Measurements on CrSi2 (P6422) find a highest zone-centre phonon of 456 cm⁻¹ (the highest Raman-active mode, at 295 K, by Raman spectroscopy, on a single crystal). According to PET-OMat-S+D3(BJ) (machine-learned potential), CrSi2 in P6422, hexagonal (remark: without LO-TO splitting) has a maximum zone-center phonon frequency (no LO-TO splitting) of 489 cm-1.

According to MACE-MPA-0 (machine-learned potential), In2CS in P3m1 (remark: without LO-TO splitting) has a maximum zone-center phonon frequency (no LO-TO splitting) of 445 cm-1.

According to SevenNet-l3i5 (machine-learned potential), IrMgP2 in R3m, rhombohedral (remark: without LO-TO splitting) has a maximum zone-center phonon frequency (no LO-TO splitting) of 448 cm-1.

Experiment gives CaF2 (Fm-3m) a highest zone-centre phonon of 320 cm⁻¹ (fluorite, Raman spectroscopy). At the PBE level, CaF2 in Fm-3m (remark: without LO-TO splitting) shows a maximum zone-center phonon frequency (no LO-TO splitting) of 307 cm-1.

In experiments on LaB6 (Pm-3m), the highest zone-centre phonon is 1258 cm⁻¹ (single crystal, A1g mode, highest of the Raman-active modes, Raman scattering). According to PBEsol, LaB6 in Pm-3m, cubic (remark: without LO-TO splitting) has a maximum zone-center phonon frequency (no LO-TO splitting) of 1292 cm-1.

According to PBEsol, ZnCdSe2 in P-4m2, tetragonal (remark: without LO-TO splitting) has a maximum zone-center phonon frequency (no LO-TO splitting) of 202 cm-1.

When TiZrO4 (alloy, Pbcn) at ambient pressure is measured, the highest zone-centre phonon is 799 cm⁻¹ (Raman spectroscopy). According to rigid-ion Morse (force field), TiZrO4 in P-4m2, tetragonal (6 GPa) (remark: without LO-TO splitting) has a maximum zone-center phonon frequency (no LO-TO splitting) of 928 cm-1.

At the SevenNet-l3i5 (machine-learned potential) level, MgTc4O8 in R-3m (remark: without LO-TO splitting) shows a maximum zone-center phonon frequency (no LO-TO splitting) of 808 cm-1.

At the PBEsol level, a sheet of PbSb2Te4 (remark: without LO-TO splitting) shows a maximum zone-center phonon frequency (no LO-TO splitting) of 168 cm-1.

At the PBE level, AlInO3 in P63/mmc, hexagonal (remark: without LO-TO splitting) shows a maximum zone-center phonon frequency (no LO-TO splitting) of 738 cm-1.

According to PBE, ZnMgO2 in P3m1, trigonal (-3% strain along the [0001] axis, no transverse cell relaxation) (remark: without LO-TO splitting) has a maximum zone-center phonon frequency (no LO-TO splitting) of 538 cm-1.

At the PBE level, ScMo2Cr in P2/m (remark: without LO-TO splitting) shows a maximum zone-center phonon frequency (no LO-TO splitting) of 282 cm-1.

Experiment gives InAs (P63mc) a highest zone-centre phonon of 217.2 cm⁻¹ (nanostructure, 78 K, Raman scattering). At the PBEsol level, 2H-InAs (remark: without LO-TO splitting) shows a maximum zone-center phonon frequency (no LO-TO splitting) of 210 cm-1.

According to MACE-MPA-0+D3(BJ) (machine-learned potential), Sn3S4Se2 in P3m1, trigonal (remark: without LO-TO splitting) has a maximum zone-center phonon frequency (no LO-TO splitting) of 337 cm-1.

At the PET-MAD-S 1.6 (machine-learned potential) level, chalcopyrite-type SnZnP2 (remark: without LO-TO splitting) shows a maximum zone-center phonon frequency (no LO-TO splitting) of 340 cm-1.

According to MACE-MPA-0 (machine-learned potential), Ga3In3Sc2O12 in R3, rhombohedral (remark: without LO-TO splitting) has a maximum zone-center phonon frequency (no LO-TO splitting) of 621 cm-1.